We ran EAM (force field) on NiAg3 (space group P4/mmm) and found that its mean atomic volume is 15.9 Å³ per atom. We ran MACE-MPA-0 (machine-learned potential) on AuNiO$_2$ (space group #194) (uniaxial strain ε = -3% along [1$\bar{1}$00]) and found that its mean atomic volume is 11.8 Å³ per atom. We ran PBEsol on TiSiC$_2$ (space group #160) (cell parameters taken from ZrSiC$_2$) (remark: doubtful) and found that its static k value is 21.7. When K$_5$NaTe$_3$ (space group #189) is calculated with SevenNet-0 (machine-learned potential), the polycrystalline shear modulus in the Voigt-Reuss-Hill approximation is 7.38 GPa, the modulus of elasticity (Hill average) is 19.41 GPa, the elastic stiffness coefficient c$_{11}$ is 29.31 GPa, the elastic stiffness coefficient c$_{12}$ is 16.10 GPa, the elastic stiffness coefficient c$_{13}$ is 5.12 GPa and the elastic stiffness coefficient c$_{33}$ is 47.26 GPa. We ran PBE on TaNb$_3$C$_2$N$_2$ (space group #8) (uniaxial strain ε = +1% along [010]) and found that its DOS within ~0.2 eV of E$_F$ is 0.422 states/eV per atom. When CrOsO$_6$ (space group #127) is calculated with r2SCAN, the mean atomic volume is 11.9 Å³ per atom. When zinc-blende SnGe is calculated with PBEsol (remark: without LO-TO splitting), the highest Γ-point phonon frequency is 227 cm⁻¹. We ran PBE on Ba$_2$FeTaO$_6$ (space group #123) (+3% (001) biaxial strain) (remark: not the ground state) and found that its strain perpendicular to the (001) plane is -2.893 %. When TaMoN$_2$Br$_2$ (space group #187) is calculated with PBE+D3(BJ), the mean atomic volume is 15.0 Å³ per atom. When IrCo$_3$GeSi$_3$ (space group #146) (under 10 GPa pressure) is calculated with PBEsol (remark: without LO-TO splitting), the highest Γ-point phonon frequency is 438 cm⁻¹. We ran PBEsol on a 2D slab of HfSn$_3$Se$_6$S$_2$ (remark: doubtful: the gap is so narrow that the bands may be inverted) and found that its hole effective mass (harmonic mean over directions) is 0.435 mₑ. When HfSi3O8 (space group P3) (on the lattice of GeSi3O8) is calculated with HSE06@PBE, the theoretical lowest direct bandgap is 6.976 eV. When Cd7ZnSe8 (space group P3m1) is calculated with PBE, the mean atomic volume is 29.3 Å³ per atom. When VNbO$_4$ (space group #119) (spin polarisation off) is calculated with PBE (remark: doubtful: it includes the strain energy of another functional's geometry), the relative energy vs. FM start is 443.0 meV per V atom. We ran CHGNet 0.3.0 (machine-learned potential) on zinc-blende InAs (space group #216) (+3.6% [001]/[110] shear strain) and found that its strain energy per atom is 1.006 meV per atom and its shear stress is 0.242 GPa. We ran MACE-MPA-0 (machine-learned potential) on Ti$_2$MoNiSi$_4$ (space group #6) (remark: without LO-TO splitting) and found that its highest Γ-point phonon frequency is 413 cm⁻¹. We ran PET-OMAD-S+D3(BJ) (machine-learned potential) on KLaTi$_2$O$_6$ (space group #38) and found that its mean atomic volume is 11.7 Å³ per atom. We ran WC on ScAlO$_3$ (space group #148) and found that its effective mass of electrons is 2.47 mₑ. When ZrNbF$_6$ (space group #225) is calculated with MACE-MPA-0 (machine-learned potential), the mean atomic volume is 19.2 Å³ per atom. We ran PBE on RbCaBr$_2$I (space group #51) (uniaxial strain ε = -1.2% along [001]) and found that its maximum first-shell bond length around rubidium is 4.259 Å and its average Poisson strain is 0.380 %. When high tridymite (SiO$_2$) is calculated with LAK (remark: doubtful), the hole effective mass (harmonic mean over directions) is 1.502 mₑ. We ran LDA on YP (space group #225) and found that its B$_0$ is 100 GPa. When cubic Laves phase HfZn$_2$ is calculated with PBEsol, the mean atomic volume is 15.8 Å³ per atom. As measured, it has a volume of 16.34 Å³/atom (diffraction). We ran r2SCAN on D022 NbPd3 (space group I4/mmm) (-2.4% biaxial strain in the (100) plane) and found that its mean atomic volume is 15.0 Å³ per atom. Experimentally, unstrained NbPd3 (I4/mmm) has a volume of 14.90 Å³/atom (diffraction). We ran rev-vdW-DF2 on Cu3Au-type PtCu$_3$ and found that its DOS within ~0.2 eV of E$_F$ is 0.432 states/eV per atom, its Fermi velocity averaged over the Fermi surface is 5.990 10⁵ m/s, its polycrystalline shear modulus in the Voigt-Reuss-Hill approximation is 56.21 GPa, its modulus of elasticity (Hill average) is 152.0 GPa, its elastic stiffness coefficient c$_{11}$ is 211.8 GPa and its elastic stiffness coefficient c$_{12}$ is 151.5 GPa. When MgZnS$_2$ (space group #160) is calculated with PBEsol, the static k value is 8.0. We ran PBE on Mn$_6$Au$_8$Zn$_{15}$ (space group #225) and found that its mean atomic volume is 16.3 Å³ per atom. When ErS (space group #225) (+2.4% [001] uniaxial strain, lateral dimensions fixed) is calculated with WC (remark: not the ground state), the net magnetization is 1.10 μB/atom. We ran PET-OMat-S (machine-learned potential) on TaN (space group #194) (-3% (0001) biaxial strain) and found that its strain energy per atom is 44.25 meV per atom and its mean biaxial stress (tension positive) is -22.21 GPa. When Ba$_3$HfPb$_2$O$_9$ (space group #123) is calculated with SevenNet-l3i5 (machine-learned potential), the mean atomic volume is 15.9 Å³ per atom. We ran MACE-MPA-0 (machine-learned potential) on YSc3Ga3N7 (space group I4mm) and found that its mean atomic volume is 11.5 Å³ per atom. When NaMnTlO$_3$ (space group #70) is calculated with r2SCAN, the net magnetization is 0.00 μB/atom.